DFT results

Formula & Symmetry & Case & Theory & Result & experiment \\
\hline
CsHIF$_7$ & P-1 & - & r2SCAN meta-GGA & E$_{form}$ -2.02 eV/atom & - \\
Ti2Rh & I4/mmm & - & r2SCAN+rVV10 & magnetic moment 0.00 μB/atom & - \\
YRu$_2$Ge$_2$ & I4/mmm & - & DFT (PBEsol) & electrical resistivity at 300 K 21.3 μΩ cm & - \\
alpha-Pb3V2O8 & C2 & - & r2SCAN meta-GGA & E$_{form}$ -2.08 eV/atom & Pb3V2O8 (P21/c): formation enthalpy = -2374 kJ/mol (298 K) \\
Y2N & R-3m & - & r2SCAN meta-GGA & E$_{form}$ -1.23 eV/atom & - \\
NaBa2RuH5 & I4mm & - & r2SCAN meta-GGA & density ρ 4.93 g/cc; energy relative to the most stable decomposition products 95 meV per atom; cohesive energy (E$_{coh}$) 3.03 eV/atom & - \\
TbScS$_3$ & Pnma & - & r2SCAN meta-GGA & density ρ 4.67 g/cc; energy relative to the most stable decomposition products 0 meV per atom & - \\
LiAuTe & Cmcm & - & HSE06 hybrid DFT & E$_{form}$ -0.59 eV/atom & - \\
Na$_2$Sr$_2$Ti$_4$VSi$_2$O$_{16}$(PO$_4$) & C2 & - & r2SCAN meta-GGA & modulus of rigidity 47 GPa; tensile modulus 122 GPa & - \\
sulvanite-type Cu$_3$VSe$_4$ & - & - & Boltzmann equation in r2SCAN & off-diagonal fraction κ$_{OD}$/κ$_L$ at 300 K (BTE, r2SCAN) 1 %; average lattice thermal conductivity at 300 K from the Boltzmann transport equation with r2SCAN 7.08 W/(m K); highest-to-lowest directional ratio of lattice thermal conductivity κ$_l$ at 300 K obtained by solving the BTE with r2SCAN force constants 1.00; smallest principal value of the lattice thermal conductivity tensor at 300 K from the Boltzmann transport equation with r²SCAN 7.08 W/(m K); average frequency-normalised phonon linewidth at 300 K (Boltzmann transport, r2SCAN) 1.3 % & thermal conductivity = 4.27 W/(m K) (295 K, laser flash) \\
NaPb$_2$BrF$_4$ & P4/mmm & - & r2SCAN meta-GGA & electron large-polaron effective mass 0.734 m_0; electron Fröhlich coupling constant α 3.07; large-polaron binding energy E$_p$ (electrons) 99.8 meV; Fröhlich polaron coupling constant α$_h$ of valence-band holes 5.84; mode-averaged longitudinal polar-optical phonon energy 31 meV; electronic dielectric constant used for the polaron calculation 3.47 & - \\
Nb$_2$O$_5$ & Pbam & - & HSE06 hybrid DFT & V/N 12.2 Å^3/atom & Nb2O5 (C2/c): volume = 11.91 Å³/atom (diffraction) \\
AgAu$_4$ & I4/m & - & r2SCAN meta-GGA & E$_{form}$ -0.04 eV/atom & - \\
zinc blende CuCl & - & temperature: 600, doping: 21 & r2SCAN's bands with HSE06's correction to the gap (with spin-orbit coupling) & theoretical E$_g$ with SOC (negative values indicate band overlap) 2.34 eV & - \\
Ca$_2$LaSbO$_6$ & Pc & - & r2SCAN, quasi-harmonic to first order & average linear CTE at 300 K (r2SCAN) 8.5 ppm/K; r²SCAN mean coefficient of linear thermal expansion (CLTE) between 300 and 1000 K 9.8 ppm/K; mode-averaged Grüneisen parameter at 300 K calculated with the r²SCAN functional 1.38; (∂P/∂T)_V at 300 K (r2SCAN) 3.34 MPa/K & - \\
Bi$_3$(TeO$_6$)(BO$_3$) & P6$_3$ & - & r2SCAN meta-GGA & E$_{form}$ -1.55 eV/atom & - \\